Simulation summary

Crystal & Symmetry & Case & lab value & Functional & Remark & Result \\
\hline
Sc3Rh2Pt & P4/mmm & - & - & AM05 & doubtful: it includes the strain energy of another functional's geometry & enthalpy of formation -1.1 eV/atom \\
Ag5In2Sn2 & P-1 & (010) surface plane, t_film = 10.1 Å & - & optPBE-vdW & doubtful: it includes the strain energy of another functional's geometry & surface energy 0.6 J/m^2 \\
MgB4 & Pnma & Cr-for-Mg substitution, 1 in every 8 substituted & - & TASK & doubtful: the moment doesn't fit the electron count, so bands are partly filled on this k-mesh & cell spin magnetic moment 4.224 Bohr magnetons; max. atomic spin moment m_s 3.956 Bohr magnetons \\
MgSc3In2 & P-3m1 & (10-10) surface plane, t_film = 12.9 Å & - & HISS & - & N(E) within ~0.2 eV of E_F 0.639 states/eV per atom \\
CaCO3 & P-1 & (001) surface, 6.2 Å film & - & HSE06 & - & theoretical energy gap 6.1 eV \\
YGa2ScN4 & Pmm2 & - & - & PBEsol & - & optical absorption threshold at 10 per micron 3.096 eV; R at 589 nm 24.73 %; real part of the complex refractive index at 589 nm 2.978; extinction coefficient at 589 nm 0.033; real part of the complex refractive index at 193 nm 1.969; extinction coefficient at 193 nm 1.985 \\
LaY2In3Te6 & C2/m & - & - & HSE06 & - & theoretical widest gap in the density of states around E_F 0.580 eV; theoretical energy gap between occupied and unoccupied states 0.580 eV \\
ScCoBN & P4/nmm & In-for-Sc substitution, 1 in every 8 substituted & - & PBEsol+DMFT & - & largest lasting magnetic moment of any d shell in the paramagnetic regime 0.130 Bohr magnetons; max. d-shell μ_inst 1.403 Bohr magnetons \\
Ba8Au5Ag & I-4 & neutral Ba vacancy (next to 1 Ag and 2 Au), 28-atom cell, chemical potentials of the pure elements & - & r2SCAN & - & formation energy 1.0 eV \\
MgCuSi & P31m & neutral Mg vacancy, cell size N_atoms = 27 & - & r2SCAN & - & average outward displacement of the defect's nearest neighbors -0.046 Å; largest atomic shift in the host crystal 0.288 Å \\
ordered In0.8Al0.2N & Cm & (010) surface plane, t_film = 5.1 Å & - & HSE06 & - & electron affinity (EA) 4.2 eV \\
CsCl-type NpAs & Pm-3m & - & NpAs (Fm-3m): volume 24.67 Å³/atom (diffraction) & MACE-MPA-0 (machine-learned potential) & - & V/N 21 A^3/atom \\